{"formula": "FeSi", "sg": "Pm-3m", "case": "+2% biaxial strain in the (110) plane, other dimensions held", "xc": "HSE06", "remark": "without LO-TO splitting", "highest optical phonon frequency at Γ [1/cm]": 316, "measured": "unstrained FeSi (cubic B20, P213): highest zone-centre phonon = 454 cm⁻¹ (single crystal, 4 K, far-infrared reflectivity)"}
{"formula": "tetragonal ScIr3Al2", "sg": "P4/mmm, No. 123", "xc": "r2SCAN", "unit-cell parameter a [Å]": 3.050, "lattice parameter c [Å]": 9.309, "volumetric mass density [g/cm³]": 12.95, "mean nearest-neighbour (NN) spacing [Å]": 2.628}